[r²SCAN] B2 TiRu (space group Pm-3m): average volume per atom = 14.5 Å^3/atom; vs experiment: volume 14.42 Å³/atom (diffraction)
[GGA-PBEsol] ZnS (space group P3m1), under biaxial strain of +1% in the (10-10) plane: average volume per atom = 19.4 Å^3/atom; vs experiment: unstrained ZnS (4-layer polytype, P63mc): volume 19.81 Å³/atom (diffraction)
[vdW-DF2] Sn5C2Si3 (space group Imm2): average volume per atom = 25.7 Å^3/atom
[GGA-PBEsol] Al5BNP3As2 (space group Pm), under biaxial strain of +2% in the (100) plane: average volume per atom = 18.1 Å^3/atom
[MACE-MPA-0 (machine-learned potential)] Cd4Cu2S5O (space group C2/m), at 5 gigapascals: average volume per atom = 17.3 Å^3/atom
[GGA-PBEsol] WCo (space group Pm-3m) (remark: not the ground state): average volume per atom = 13.1 Å^3/atom
[r²SCAN] Sn3Si2 (space group R-3m), at 2 GPa: average volume per atom = 27.8 Å^3/atom
[MACE-MPA-0 (machine-learned potential)] Mn3Cu (space group Pmmn): average volume per atom = 11.9 Å^3/atom
[HSE06] Cr2B (space group I4/mcm): average volume per atom = 9.0 Å^3/atom; vs experiment: volume 9.67 Å³/atom (diffraction)
[GGA-PBEsol] K2PdCd2Cl8 (space group C2/m): average volume per atom = 25.0 Å^3/atom
[r²SCAN] Sc4Ir3 (space group R-3m), +1% [11-20] uniaxial strain: average volume per atom = 18.6 Å^3/atom
[r²SCAN] PdAg2Cu3Sn6 (space group P3m1): average volume per atom = 20.3 Å^3/atom
[SG4] PdV2AsTe (space group P21/m): average volume per atom = 17.4 Å^3/atom
[PET-MAD-S 1.6 (machine-learned potential)] LiAg2PSe4 (space group I-4): average volume per atom = 24.1 Å^3/atom
[SG4] chalcopyrite ZnSnP2, under biaxial strain of +3% in the (110) plane: average volume per atom = 23.1 Å^3/atom
[optPBE-vdW] Co2PtAl4 (space group R-3m): average volume per atom = 13.9 Å^3/atom
[MACE-MPA-0 (machine-learned potential)] Ca2RhO4 (space group I4/mmm): average volume per atom = 12.9 Å^3/atom
[r²SCAN] V9Nb2 (space group C2/m), at 9 gigapascals: average volume per atom = 13.6 Å^3/atom
[vdW-DF3-opt2] TaV2Si6 (space group C222), under biaxial strain of -1.5% in the (001) plane: average volume per atom = 13.1 Å^3/atom
[r2SCAN+rVV10] Zr2Pt2Se5Te3 (space group Pm), +1.6% uniaxial strain along [100]: average volume per atom = 25.5 Å^3/atom
[SevenNet-0 (machine-learned potential)] Ag2CdGeSe2Te2 (space group Fmm2): average volume per atom = 30.2 Å^3/atom
[GGA-PBEsol] ZrCo5 (space group P6/mmm): average volume per atom = 12.4 Å^3/atom
[r2SCAN+rVV10] MoPd3Si5 (space group P3m1): average volume per atom = 16.0 Å^3/atom
[PET-OMAD-S (machine-learned potential)] BeZn2SeTe2 (space group P3m1): average volume per atom = 24.1 Å^3/atom
[r²SCAN] AgSnSb (space group P3m1), -0.5% biaxial strain in the (0001) plane: average volume per atom = 25.5 Å^3/atom
[r²SCAN] A15 Cr3Pt (space group Pm-3n), under biaxial strain of +1.5% in the (111) plane: average volume per atom = 12.5 Å^3/atom; vs experiment: unstrained Cr3Pt (Pm-3n): volume 13.03 Å³/atom (diffraction)
[MACE-MPA-0 (machine-learned potential)] Zr2CoGe2 (space group C2/m), at 5 gigapascals: average volume per atom = 16.5 Å^3/atom
[PET-OMat-S (machine-learned potential)] InBP2 (space group P3m1), under biaxial strain of +1.5% in the (0001) plane: average volume per atom = 18.5 Å^3/atom
[r2SCAN+rVV10] SnAs4Se7 (space group P-3m1): average volume per atom = 23.6 Å^3/atom
[GGA-PBEsol] FeCo3Al2 (space group P4/mmm): average volume per atom = 11.2 Å^3/atom
[LDA] C4H6 (space group C2/m), under biaxial strain of -2.25% in the (001) plane: average volume per atom = 7.5 Å^3/atom
[GGA-PBEsol] In2O (space group P-3m1): average volume per atom = 19.5 Å^3/atom